DFT results

Formula & Space group & Theory & Mean linear CTE at room temperature (r2SCAN+U, full QHA) [×10⁻⁶ K⁻¹] & Fraction of the positive contribution to thermal expansion canceled by modes with negative Grüneisen parameters at room temperature (r2SCAN+U) [%] & experiment \\
\hline
HfVO4 (hafnium vanadium oxide) & P2/c, monoclinic & r2SCAN+U & 6.7 & 0.00 & - \\
CaMoO3 & Pnma & r2SCAN+U & 8.0 & 0.00 & linear thermal expansion coefficient = 11 10⁻⁶/K (perovskite, 300 to 1273 K, oxygen-deficient, in air, N2 or H2) \\
Ni2SiO4 spinel & - & r2SCAN+U & 5.9 & 0.00 & linear thermal expansion coefficient = 9.7 10⁻⁶/K (single crystal, 296 to 973 K, single-crystal X-ray diffraction) \\